Computed values

HSE06 run on ScCoC2 (P4/nmm) finished: cell volume per atom = 9.9 Å³/atom
PET-OMAD-S (machine-learned potential) run on Pb3Hg3SeTe2S3 (Cm, monoclinic) finished: cell volume per atom = 29.6 Å³/atom
PBEsol run on Zr2Co2Al (P4/mbm) finished: cell volume per atom = 15.6 Å³/atom
rigid-ion Morse (force field) run on Sr8Si3GeO16 (P1) finished: cell volume per atom = 14.9 Å³/atom
PBEsol run on Sr2ZnPAs (P2_1/m, monoclinic) finished: cell volume per atom = 26.9 Å³/atom
SevenNet-l3i5+D3(BJ) (machine-learned potential) run on AgHg3SbO6 (R-3c, rhombohedral) finished: cell volume per atom = 15.5 Å³/atom; vs lab value: volume = 15.32 Å³/atom (293 K, diffraction)
r2SCAN run on Co8AlB3 (P422, tetragonal) finished: cell volume per atom = 9.4 Å³/atom
r2SCAN run on Fe3SnGe (R-3m, rhombohedral) (remark: doubtful) finished: cell volume per atom = 15.3 Å³/atom